Computed values

orthorhombic Si3Ge5 in Amm2
functional: PET-OMat-S (machine-learned potential)
lowest zone-centre optic mode frequency (negative when imaginary): 65.84 cm^-1

tetragonal TaRhCoZn in I-4m2
functional: DFT (PBEsol)
θD from the mean sound velocity: 368.9 K

tetragonal TiPt6Pd in P4/mmm, +2% biaxial strain in the (001) plane
functional: HSE06 hybrid DFT
calculated electronic band gap: 0.00 eV

orthorhombic NiSi in Pmmn
functional: r2SCAN meta-GGA
remark: without LO-TO splitting
highest optical phonon frequency at Γ: 422 cm^-1
measured: NiSi (Pnma): highest zone-centre phonon = 398 cm⁻¹ (film, Raman scattering at room temperature)